First-principles data

- ZrSi₃C₂Ge₂ (space group No. 6): PET-OMat-S (machine-learned potential) volume 15.4 Å³ per atom
- MgZnCl₄ (space group No. 12): PBEsol+D3 lowest optical phonon at the zone centre (negative if imaginary) 97.70 cm⁻¹
- 2H-AgInO₂, -2% biaxial strain in the (0001) plane: DFT (LDA) lowest optical phonon at the zone centre (negative if imaginary) 22.95 cm⁻¹
- InGaSe₂ (space group No. 23), +1.5% biaxial strain in the (001) plane: PET-OMAD-S (machine-learned potential) volume 24.9 Å³ per atom
- cubic Rb₂KInF₆, +1.2% biaxial strain in the (001) plane: DFT-PBE mean electron effective mass 0.56 electron masses
- InYAlN₃ (space group No. 4): DFT-PBE formation energy -1.07 eV per atom
- ZrO2 (space group Pbcn): rigid-ion Morse (force field) volume 12.7 Å³ per atom [lab value: ZrO2 (P21/c): volume 11.74 Å³/atom (diffraction)]
- BiSbSe₃ (space group No. 160), -0.5% biaxial strain in the (0001) plane: PBE+D3(BJ) lowest optical phonon at the zone centre (negative if imaginary) 48.65 cm⁻¹
- InGaPSb (space group No. 6), -0.75% biaxial strain in the (001) plane: DFT-PBE volume 27.9 Å³ per atom
- Zr2CN (space group P4/mmm), +0.75% uniaxial strain along [100]: vdW-DF-cx (remark: without LO-TO splitting) highest zone-center phonon frequency 521 cm⁻¹
- La2ScBiO6 (space group Fm-3m): DFT-PBE (remark: doubtful: it includes the strain energy of another functional's geometry) formation energy -2.33 eV per atom
- Y₅GaN₆ (space group No. 187): DFT (r2SCAN) formation energy -1.52 eV per atom
- CaMgAsBr (space group No. 25): DFT-PBE (remark: doubtful) hole mass (harmonic mean over directions) 1.822 m_e
- AlCl₃, ultrathin sheet, +1% biaxial strain in its plane: PET-MAD-S 1.6+D3(BJ) (machine-learned potential) energy relative to the unstrained cell 1.404 meV/atom, mean in-plane stress, positive in tension 0.577 N/m
- TiSi (space group No. 65): DFT-PBE longest distance from Ti to its first shell of neighbours 2.844 Å
- HfTiO₄ (space group No. 119), +2.4% biaxial strain in the (001) plane: GW (G0W0@PBE) calculated smallest direct gap 4.130 eV